{"compound": "trigonal LaMgSi2", "space_group": "#164", "method": "r²SCAN", "formation energy [eV/atom]": -0.48}
{"compound": "tetragonal Al2SiO5", "space_group": "#136", "system": "(001) surface", "method": "r²SCAN", "surface energy [J/m2]": 0.65}
{"compound": "rhombohedral silver metaniobate", "space_group": "#148", "measured": "AgNbO3 (Pbcm): volume = 12.15 Å³/atom (292 K, diffraction)", "method": "r²SCAN", "volume [Å³/atom]": 13.5}
{"compound": "K2NiF4-type calcium orthosilicate", "method": "diffusion Monte Carlo on cohesion (with LDA's fixed nodes, against r2SCAN)", "correction by diffusion Monte Carlo to the cohesive energy [eV per atom]": -0.09}
{"compound": "monoclinic YAl3S6", "space_group": "#15", "method": "r²SCAN", "magnetic moment [μB/atom]": 0.00}
{"compound": "trigonal ZrNb3Fe6Ga2", "space_group": "#156", "method": "r²SCAN", "bulk modulus [GPa]": 158}
{"compound": "tetragonal TiWN3", "space_group": "#129", "method": "r²SCAN", "formation energy [eV/atom]": -0.89}
{"compound": "tetragonal FeP3N6", "space_group": "#137", "method": "r2SCAN+rVV10", "calculated band gap [eV]": 1.02}
{"compound": "orthorhombic MgPd2", "space_group": "#62", "method": "linear response in r2SCAN", "electron-phonon coupling λ in r2SCAN": 0.090}
{"compound": "monoclinic Sc3MoN4", "space_group": "#5", "method": "r²SCAN", "shear modulus [GPa]": 155, "Young's modulus [GPa]": 380}
{"compound": "Sc2VN3", "space_group": "P-3m1", "method": "r²SCAN", "density [g/cm³]": 4.85, "cohesive energy [eV/atom]": 6.37, "states at Fermi level [per eV per atom]": 0.28}
{"compound": "tongbaite (trichromium dicarbide)", "method": "r²SCAN", "magnetic moment [μB/atom]": 0.00}
{"compound": "ZnGaAsS", "space_group": "R3m", "system": "(01-18) surface", "method": "r²SCAN", "surface energy [J/m2]": 0.61}
{"compound": "hexagonal MnFe6", "space_group": "#187", "system": "(11-22) surface", "method": "r²SCAN", "work function [eV]": 3.85}
{"compound": "monoclinic CoMnIn2O6", "space_group": "#6", "method": "r2SCAN+U", "formation energy [eV/atom]": -1.72}
{"compound": "monoclinic InSiPS2", "space_group": "#3", "method": "r2SCAN+rVV10", "calculated least direct gap [eV]": 1.59}